PBE+D3(BJ) predicts that KBH8O7 [P-1] has a ΔHf of -1.28 eV per atom. Measurements on PtS2 (P-3m1) find a formation enthalpy of -110 kJ/mol (298 K, thermochemical tables). optB88-vdW predicts that PtS₂ [P6₃/mmc] has a ΔHf of -0.02 eV per atom. DFT (LDA) predicts that TiTaCo₆ [P4/mmm] has a lowest zone-center optical phonon frequency (negative if imaginary) of 146.6 1/cm. MACE-MPA-0+D3(BJ) (machine-learned potential) predicts that MgTaNbO₆ [P4₂nm] (remark: without LO-TO splitting) has a highest-frequency Γ mode without LO–TO splitting of 861 1/cm. DFT-PBE gives ordered Hf₀.₂₅Zr₀.₇₅O₂ [Pm] (-1.2% biaxial strain in the (001) plane) (remark: doubtful) an electron band mass of 1.89 m0. DFT-PBEsol gives GeSi13 [Cm] a directional harmonic mean hole mass ⟨1/mh*⟩⁻¹ of 0.209 m0. As measured, RbH2PO4 (P21/m) has a volume of 13.58 Å³/atom (diffraction). DFT-PBE gives RbH₂PO₄ [P2₁/m] a mean atomic volume of 14.1 Å³ per atom. DFT-PBE predicts that ordered Ta₀.₅Nb₀.₅TiSi₄ [Amm2] has a mean atomic volume of 14.7 Å³ per atom. HSE06@PBE predicts that ordered PbHf₀.₅Zr₀.₅O₃ [Fm3̄m] has a computed smallest direct gap of 3.507 eV. DFT-PBE gives AgNO₃ [R3̄c] (on the lattice of NaNO3) (remark: doubtful) an electron band mass of 2.98 m0. DFT-PBEsol gives Li₂PdH₂ [I4/mmm] a mean density of states in a window of roughly ±0.2 eV centred on EF of 0.091 states/eV per atom, a ħω_p (directional average) of 3.374 eV, an ab-plane unscreened plasma frequency of 4.059 eV, a Drude plasma frequency for light polarized along c of 1.090 eV, a direction-averaged ρλ of 33.15 10⁻¹⁶ Ω m² and a ρλ perpendicular to the c-axis of 23.04 10⁻¹⁶ Ω m². HSE06@PBE predicts that Ga₂BAs₃ [Imm2] (-1% biaxial strain in the (010) plane) has a computed band-gap energy of 1.14 eV.